Q: What does PET-OMat-S (machine-learned potential) give for MgCuZn2Se4 in I-42m?
A: The shear modulus (Hill average) is 15.41 GPa, the Young's modulus (Hill average) is 42.19 GPa, the elastic constant C11 is 65.50 GPa, the elastic constant C12 is 46.59 GPa, the elastic constant C13 is 47.35 GPa and the elastic constant C33 is 68.86 GPa.

Task: estimate the PET-OMat-S (machine-learned potential) result for Cd3HgS4 in Amm2.
Answer: shear modulus (Hill average) 17.65 GPa, Young's modulus (Hill average) 47.60 GPa, Poisson's ratio (Hill average) 0.348, longitudinal speed of sound in a polycrystal 3.802 km/s, transverse speed of sound in a polycrystal 1.834 km/s and elastic Debye temperature 206.3 K

Task: estimate the PET-OMAD-S (machine-learned potential) result for trigonal Cd2 Hg1 Se2 Te1 in No. 156.
Answer: shear modulus (Hill average) 13.21 GPa, Young's modulus (Hill average) 36.19 GPa, elastic constant C11 68.76 GPa, elastic constant C12 37.47 GPa, elastic constant C13 32.69 GPa and elastic constant C33 74.31 GPa

Q: What does PET-OMat-S (machine-learned potential) give for Ni2AuSn in I4/mmm?
A: The shear modulus (Hill average) is 35.12 GPa, the Young's modulus (Hill average) is 97.48 GPa, the elastic constant C11 is 162.9 GPa, the elastic constant C12 is 135.4 GPa, the elastic constant C13 is 135.9 GPa and the elastic constant C33 is 161.6 GPa.

Task: estimate the r2SCAN result for orthorhombic As1 Cu1 Na2 in No. 63.
Answer: shear modulus (Hill average) 20.85 GPa, Young's modulus (Hill average) 51.99 GPa, Poisson's ratio (Hill average) 0.247, longitudinal speed of sound in a polycrystal 4.106 km/s, transverse speed of sound in a polycrystal 2.380 km/s and elastic Debye temperature 285.9 K

Task: estimate the PET-OMAD-S+D3(BJ) (machine-learned potential) result for monoclinic ordered Cs2Te0.5Se2.5 in No. 8.
Answer: shear modulus (Hill average) 12.11 GPa, Young's modulus (Hill average) 30.14 GPa, highest zone-centre vibration of the computed cell 218.4 cm⁻¹, energy of mixing from Cs2Te3 and Cs2Se3 in the Cmc21 structure -26.28 meV/atom, Poisson's ratio (Hill average) 0.245 and longitudinal speed of sound in a polycrystal 2.600 km/s

Q: What does MACE-MPA-0 (machine-learned potential) give for hexagonal Ge1 Mn3 Sc2 in No. 194?
A: The shear modulus (Hill average) is 47.17 GPa, the Young's modulus (Hill average) is 125.6 GPa, the elastic constant C11 is 177.2 GPa, the elastic constant C12 is 106.7 GPa, the elastic constant C13 is 75.36 GPa and the elastic constant C33 is 249.1 GPa.

Q: What does SevenNet-l3i5 (machine-learned potential) give for orthorhombic Fe1 Ni8 Pd6 Pt1 in No. 65?
A: The shear modulus (Hill average) is 57.30 GPa, the Young's modulus (Hill average) is 155.2 GPa, the highest zone-centre vibration of the computed cell is 242.8 cm⁻¹, the energy of mixing from PtPd3Ni4 and FePd3Ni4 in the I4/mmm structure is 3.720 meV/atom, the Poisson's ratio (Hill average) is 0.354 and the longitudinal speed of sound in a polycrystal is 4.854 km/s.

Task: estimate the PET-MAD-S 1.6 (machine-learned potential) result for tetragonal H2 Ra2 Te1 in No. 139.
Answer: shear modulus (Hill average) 11.64 GPa, Young's modulus (Hill average) 30.85 GPa, elastic constant C11 54.62 GPa, elastic constant C12 12.41 GPa, elastic constant C13 20.57 GPa and elastic constant C33 48.98 GPa

Q: What does PBEsol give for In6GaAs7 in R3m?
A: The shear modulus (Hill average) is 27.22 GPa, the Young's modulus (Hill average) is 70.40 GPa, the elastic constant C11 is 97.70 GPa, the elastic constant C12 is 38.87 GPa and the elastic constant C13 is 32.83 GPa.

Q: What does SevenNet-0 (machine-learned potential) give for monoclinic Cu1 Ir1 Rh1 Sc3 in No. 12?
A: The shear modulus (Hill average) is 18.54 GPa, the Young's modulus (Hill average) is 53.13 GPa, the highest zone-centre vibration of the computed cell is 197.9 cm⁻¹, the energy of mixing from Sc3Ir2Cu and Sc3Rh2Cu in the Cmmm structure is -6.550 meV/atom, the Poisson's ratio (Hill average) is 0.433 and the longitudinal speed of sound in a polycrystal is 4.442 km/s.

Experiment gives Cu3Nb2O8 (P-1) an ordered moment of 0.89 μB (for Cu, the larger of two copper sites' moments, at 1.6 K, by neutron diffraction, on a powder).
Task: estimate the r2SCAN result for Cu3Nb2O8 in P-1 (remark: not the ground state).
Answer: shear modulus (Hill average) 53.35 GPa, Young's modulus (Hill average) 139.0 GPa, largest spin moment on one atom 0.681 μB, Poisson's ratio (Hill average) 0.303, longitudinal speed of sound in a polycrystal 5.806 km/s and transverse speed of sound in a polycrystal 3.089 km/s

Q: What does SevenNet-l3i5 (machine-learned potential) give for CsNaHgF6 in P312 (remark: doubtful: the cell is unstable against strain in DFT)?
A: The shear modulus (Hill average) is 5.98 GPa, the Young's modulus (Hill average) is 15.76 GPa, the elastic constant C11 is 26.47 GPa, the elastic constant C12 is 14.27 GPa, the elastic constant C13 is 9.37 GPa and the elastic constant C33 is 17.01 GPa.

Task: estimate the SevenNet-l3i5 (machine-learned potential) result for rhombohedral Ge2 Ir1 Ni6 Ru1 Si6 in No. 146.
Answer: shear modulus (Hill average) 32.91 GPa, Young's modulus (Hill average) 92.15 GPa, elastic constant C11 201.9 GPa, elastic constant C12 138.8 GPa, elastic constant C13 127.3 GPa and elastic constant C33 193.9 GPa

Q: What does PET-MAD-S 1.6 (machine-learned potential) give for Ca2Zn7In in P-4m2?
A: The shear modulus (Hill average) is 22.68 GPa, the Young's modulus (Hill average) is 59.96 GPa, the elastic constant C11 is 89.11 GPa, the elastic constant C12 is 27.95 GPa, the elastic constant C13 is 49.35 GPa and the elastic constant C33 is 75.11 GPa.

Q: What does PET-MAD-S 1.6 (machine-learned potential) give for tetragonal Ge2 Mg1 Sr1 Zn1 in No. 119?
A: The shear modulus (Hill average) is 36.09 GPa, the Young's modulus (Hill average) is 88.24 GPa, the elastic constant C11 is 107.3 GPa, the elastic constant C12 is 17.37 GPa, the elastic constant C13 is 30.77 GPa and the elastic constant C33 is 104.6 GPa.

Q: What does MACE-MPA-0+D3(BJ) (machine-learned potential) give for monoclinic Na4 S2 Se6 Sn1 Ti1 Zn2 in No. 8?
A: The shear modulus (Hill average) is 10.35 GPa, the Young's modulus (Hill average) is 28.12 GPa, the highest zone-centre vibration of the computed cell is 386.9 cm⁻¹, the energy of mixing from Na2ZnSnSSe3 and Na2ZnTiSSe3 in the Cm structure is -1.691 meV/atom, the Poisson's ratio (Hill average) is 0.358 and the longitudinal speed of sound in a polycrystal is 3.426 km/s.

Task: estimate the MACE-MPA-0 (machine-learned potential) result for orthorhombic Ag12 Au3 In1 in No. 42.
Answer: shear modulus (Hill average) 25.86 GPa, Young's modulus (Hill average) 70.23 GPa, highest zone-centre vibration of the computed cell 142.2 cm⁻¹, energy of mixing from Ag3In and Ag3Au in the Pmmn structure -0.790 meV/atom, Poisson's ratio (Hill average) 0.358 and longitudinal speed of sound in a polycrystal 3.203 km/s

Task: estimate the PBEsol result for Al2CS in I-42d.
Answer: shear modulus (Hill average) 66.64 GPa, Young's modulus (Hill average) 168.0 GPa, elastic constant C11 174.5 GPa, elastic constant C12 85.41 GPa and elastic constant C13 90.62 GPa

Q: What does PET-MAD-S 1.6 (machine-learned potential) give for monoclinic Pd3 Ru1 Si4 in No. 6?
A: The shear modulus (Hill average) is 72.53 GPa, the Young's modulus (Hill average) is 188.6 GPa, the highest zone-centre vibration of the computed cell is 401.2 cm⁻¹, the Poisson's ratio (Hill average) is 0.300, the longitudinal speed of sound in a polycrystal is 5.730 km/s and the transverse speed of sound in a polycrystal is 3.063 km/s.

Q: What does r2SCAN give for rhombohedral ordered K2.5Li0.5Sb in No. 166?
A: The shear modulus (Hill average) is 5.47 GPa, the Young's modulus (Hill average) is 14.56 GPa, the elastic constant C11 is 30.06 GPa, the elastic constant C12 is 12.01 GPa, the elastic constant C13 is 2.65 GPa and the elastic constant C33 is 34.39 GPa.

Task: estimate the MACE-MPA-0+D3(BJ) (machine-learned potential) result for rhombohedral ordered ScIn0.5Ga0.5O3 in No. 148.
Answer: shear modulus (Hill average) 66.71 GPa, Young's modulus (Hill average) 172.5 GPa, elastic constant C11 277.6 GPa, elastic constant C12 123.2 GPa, elastic constant C13 73.80 GPa and elastic constant C33 191.4 GPa

Q: What does PET-OMAD-S+D3(BJ) (machine-learned potential) give for rhombohedral Bi1 Sb1 Se6 Sn2 in No. 146?
A: The shear modulus (Hill average) is 16.21 GPa, the Young's modulus (Hill average) is 42.59 GPa, the highest zone-centre vibration of the computed cell is 225.9 cm⁻¹, the energy of mixing from SnBiSe3 and SnSbSe3 in the R-3 structure is 0.186 meV/atom and the Poisson's ratio (Hill average) is 0.314.

Q: What does GFN1-xTB (tight binding) give for monoclinic Al2 B1 Ga2 P5 in No. 8?
A: The shear modulus (Hill average) is 40.62 GPa, the Young's modulus (Hill average) is 104.0 GPa, the highest zone-centre vibration of the computed cell is 562.5 cm⁻¹, the Poisson's ratio (Hill average) is 0.281, the Vickers hardness (empirical estimate) is 6.133 GPa and the longitudinal speed of sound in a polycrystal is 6.648 km/s.

Q: What does PET-OMAD-S (machine-learned potential) give for monoclinic ordered Zr2.5Ti0.5Sn in No. 6?
A: The shear modulus (Hill average) is 48.92 GPa, the Young's modulus (Hill average) is 126.8 GPa, the highest zone-centre vibration of the computed cell is 210.5 cm⁻¹, the energy of mixing from Ti3Sn and Zr3Sn in the Pmmn structure is 15.75 meV/atom, the Poisson's ratio (Hill average) is 0.296 and the longitudinal speed of sound in a polycrystal is 4.789 km/s.

Q: What does PET-OMat-S (machine-learned potential) give for tetragonal Ca1 Ni4 Si2 in No. 140?
A: The shear modulus (Hill average) is 37.89 GPa, the Young's modulus (Hill average) is 104.5 GPa, the elastic constant C11 is 226.7 GPa, the elastic constant C12 is 84.00 GPa, the elastic constant C13 is 100.5 GPa and the elastic constant C33 is 284.8 GPa.

Q: What does PET-MAD-S 1.6 (machine-learned potential) give for orthorhombic ordered In0.2Ga0.8As0.2Sb0.8 in No. 44?
A: The shear modulus (Hill average) is 29.45 GPa, the Young's modulus (Hill average) is 73.75 GPa, the Poisson's ratio (Hill average) is 0.252, the Vickers hardness (empirical estimate) is 4.448 GPa, the longitudinal speed of sound in a polycrystal is 4.011 km/s and the transverse speed of sound in a polycrystal is 2.310 km/s.

Q: What does PET-MAD-S 1.6 (machine-learned potential) give for orthorhombic Mo2 Ta2 W1 in No. 42?
A: The shear modulus (Hill average) is 81.21 GPa, the Young's modulus (Hill average) is 211.9 GPa, the Poisson's ratio (Hill average) is 0.304, the longitudinal speed of sound in a polycrystal is 4.422 km/s, the transverse speed of sound in a polycrystal is 2.345 km/s and the elastic Debye temperature is 305.9 K.

Q: What does MACE-MPA-0 (machine-learned potential) give for Zr3Co4Si4 in Immm?
A: The shear modulus (Hill average) is 112.2 GPa, the Young's modulus (Hill average) is 281.4 GPa, the highest zone-centre vibration of the computed cell is 414.8 cm⁻¹, the Poisson's ratio (Hill average) is 0.254, the longitudinal speed of sound in a polycrystal is 7.197 km/s and the transverse speed of sound in a polycrystal is 4.132 km/s.

Task: estimate the r2SCAN+D3(BJ) result for Hf4SeSTe6 in P3m1.
Answer: shear modulus (Hill average) 19.58 GPa, Young's modulus (Hill average) 47.30 GPa, energy of mixing from Hf2SeTe3 and Hf2STe3 in the P-3m1 structure -0.701 meV/atom and Poisson's ratio (Hill average) 0.208

Task: estimate the PET-OMAD-S (machine-learned potential) result for tetragonal Ir1 Ru2 Sc3 in No. 123.
Answer: shear modulus (Hill average) 60.82 GPa, Young's modulus (Hill average) 160.5 GPa, elastic constant C11 247.5 GPa, elastic constant C12 100.6 GPa, elastic constant C13 95.79 GPa and elastic constant C33 255.5 GPa

Task: estimate the SevenNet-0 (machine-learned potential) result for tetragonal Ag5 Au3 in No. 119.
Answer: shear modulus (Hill average) 12.84 GPa, Young's modulus (Hill average) 36.96 GPa, elastic constant C11 116.1 GPa, elastic constant C12 94.92 GPa, elastic constant C13 93.73 GPa and elastic constant C33 113.3 GPa